Computed values

| Compound | Space group | Theory | Remark | Volume [Å³/atom] | measured |
|---|---|---|---|---|---|
| PdNiAgIn2 | P3m1, No. 156 | HISS | - | 18.1 | - |
| ordered Hf0.2Ti0.8C | I4/mmm, No. 139 | DFT-PBEsol | - | 10.4 | - |
| CrB-type HfAl | - | DFT (r2SCAN) | - | 18.7 | - |
| Sc2NiCu6 | C2/m, No. 12 | r2SCAN+rVV10 | - | 13.2 | - |
| CsTiSeS2 | P-1 | DFT (r2SCAN) | - | 31.8 | - |
| WMn2Si | Cmmm, No. 65 | BEEF-vdW | - | 12.2 | - |
| La3Au3AsP2H3 | R3, No. 146 | DFT (r2SCAN) | - | 18.1 | - |
| ordered VZn0.5Hg1.5Ga | Fmmm, No. 69 | r2SCAN+SOC | - | 16.6 | - |
| KLiSe | P4/nmm, No. 129 | PET-MAD-S 1.6 (machine-learned potential) | - | 24.4 | volume 24.62 Å³/atom (diffraction) |
| YScVAsO8 | I-4m2, No. 119 | hybrid DFT (HSE06) | - | 12.5 | - |
| NaLiZnTe2 | P3m1, No. 156 | hybrid DFT (HSE06) | - | 26.5 | - |
| NiAuSn4 | P21/c, No. 14 | r2SCAN+rVV10 | - | 22.8 | - |
| InMnF3 | Ama2, No. 40 | hybrid DFT (HSE06) | not the ground state | 20.4 | - |
| ordered Ba1.5Ca0.5CoNaN | Fmmm, No. 69 | SevenNet-0 (machine-learned potential) | - | 24.8 | - |
| Ir2SbAsTe2 | P21, No. 4 | hybrid DFT (HSE06) | - | 20.8 | - |
| LaRuIrP2 | I-4m2, No. 119 | rVV10+SOC | - | 18.6 | - |
| Cu12Al3Ag | C2/m | EAM (force field) | doubtful: it relaxed to a cell whose proportions differ from the given one's by over 8% | 13.3 | - |
| ErTlSe2 | R-3m, No. 166 | DFT-PBEsol | - | 27.3 | - |
| CoPtNiSi3 | R3m | PET-OMat-S (machine-learned potential) | - | 13.9 | - |
| MoFe2Pt3 | P4/mmm, No. 123 | EAM (force field) | - | 13.8 | - |
| CoAuCu4Sn6 | P-3m1, No. 164 | DFT-PBEsol | - | 18.5 | - |
| HfTa6Mo2 | C2/m, No. 12 | PET-OMAD-S (machine-learned potential) | - | 17.4 | - |
| Ti2CO | P4/mmm, No. 123 | MACE-MPA-0 (machine-learned potential) | - | 9.9 | - |
| Au2AgIn2Sn | P-4m2 | PET-OMAD-S (machine-learned potential) | - | 22.6 | - |